Computed values

La-Co compound LaCo5 (Cccm), under uniaxial strain of -2.4% in the [010] direction by LDA (remark: doubtful) → D(E) averaged from about 0.4 eV below to about 0.4 eV above EF 1.531 states/eV per atom, spin polarization near the Fermi level -46.73 %
AuBr (gold(I) bromide) (Fm-3m) by PET-MAD-S 1.6 (machine-learned potential) → atomic volume 24.0 Å3/atom; vs expt.: AuBr (I41/amd): volume 27.85 Å³/atom (diffraction)
platinum palladium silicide (Pt3PdSi4) (Pm), shear strain of +2.4% between the [001] and [100] directions by PBEsol → D(E) averaged from about 0.2 eV below to about 0.2 eV above EF 0.234 states/eV per atom, energy difference ΔE with respect to the unstrained lattice 2.699 meV per atom, shear stress component 2.411 GPa
Ag3AsSe3 (R3c), +0.5% equibiaxial strain in (0001) by PBEsol → conduction-band effective mass 0.39 mₑ
GaAl2BSb4 (Pmm2) by LDA (remark: doubtful: the gap is so narrow that the bands may be inverted) → direction-averaged hole mass mh (harmonic mean) 0.143 mₑ
Mn-Fe compound MnFe2 (C2/m), under uniaxial strain of -1.5% in the [100] direction by MEAM (force field) (remark: doubtful) → energy difference ΔE with respect to the unstrained lattice 0.956 meV per atom, σ (uniaxial, tension positive) -1.609 GPa
TaTe2 (tantalum ditelluride) (P63/mmc) by r²SCAN+rVV10 (remark: without LO-TO splitting) → ω_max(Γ) 218 cm-1
Al4P3Sb (Cm) by HSE06@PBE → theoretical band-gap energy 1.34 eV
manganese zirconium titanium oxide (Mn2ZrTiO6) (R3), -1.5% equibiaxial strain in (0001) by LDA → net magnetization 0.00 Bohr magnetons per atom
Sn4S7Se (R3m) by PET-OMat-S (machine-learned potential) → frequency of the lowest Γ-point optical mode (negative values denote imaginary frequencies) 60.54 cm-1
lithium bismuth zirconium oxide (LiBiZr2O6) (P4/mmm), using the LiBiGe2O6 cell parameters by HSE03 → theoretical band-gap energy 3.59 eV
cobalt zinc telluride (CoZnTe2) (R3m), under uniaxial strain of +3% in the [1-100] direction by PBE → net magnetization 0.49 Bohr magnetons per atom
γ-CuBr (F-43m) by LDA (remark: doubtful: it includes the strain energy of another functional's geometry) → relative energy vs. the Pa-3 polymorph -27.16 meV per atom
CdHg4Te5 (Imm2) by r2SCAN → theoretical band-gap energy 0.00 eV; vs expt.: Hg0.8Cd0.2Te (alloy, F-43m): band gap 0.16 eV (298 K, optical absorption)
Ni4SiGe3 (P21/m) by LDA → atomic volume 12.5 Å3/atom
HfSiC2 (P63mc), at 6 GPa by PBE → theoretical lowest direct bandgap 1.042 eV
AgSbPCl (Amm2), at 1.5 GPa by PBE+D3(BJ) → lattice parameter a 3.952 Å, lattice parameter b 3.774 Å, c-axis lattice parameter 22.27 Å, ρ 5.920 g cm⁻³, mean NN distance 2.602 Å, shortest Sb–X distance (X in the first shell) 2.627 Å
Zn3TlPAs2 (P-6m2), -1% equibiaxial strain in (0001) by r2SCAN → lattice parameter a 3.913 Å, c-axis lattice parameter 11.27 Å, ρ 6.459 g cm⁻³, mean NN distance 2.493 Å, shortest P–X distance (X in the first shell) 2.259 Å, first-shell P bond distance (max.) 2.407 Å
barium zirconium lead oxide (Ba3ZrPb2O9) (P-3m1) by r2SCAN → bulk modulus B0 137 GPa
Ru-Pt-Ni compound Ru2PtNi (P2/m), at 3 GPa by PBE → D(E) averaged from about 0.2 eV below to about 0.2 eV above EF 1.525 states/eV per atom, Fermi-surface average of vF 3.041 10⁵ m/s
Cd2Zn2S3Se (P3m1) by Stillinger-Weber (force field) → isotropic shear modulus μ (Hill approximation) 34.82 GPa, Hill Young's modulus EH 90.71 GPa, elastic tensor component C11 128.3 GPa, elastic tensor component C12 51.98 GPa, elastic tensor component C13 49.76 GPa, elastic tensor component C33 129.9 GPa
Ti3SiO8 (P2/m), -1.2% biaxial strain in the (001) plane by rigid-ion Morse (force field) → atomic volume 9.8 Å3/atom
orthorhombic CaCl2 (Pnnm) by PBEsol (remark: doubtful: the cell is unstable against strain in DFT) → bulk modulus B0 22 GPa
V3W4N7 (P3m1), +1.6% uniaxial strain along [0001] by revTPSS → D(E) averaged from about 0.4 eV below to about 0.4 eV above EF 0.436 states/eV per atom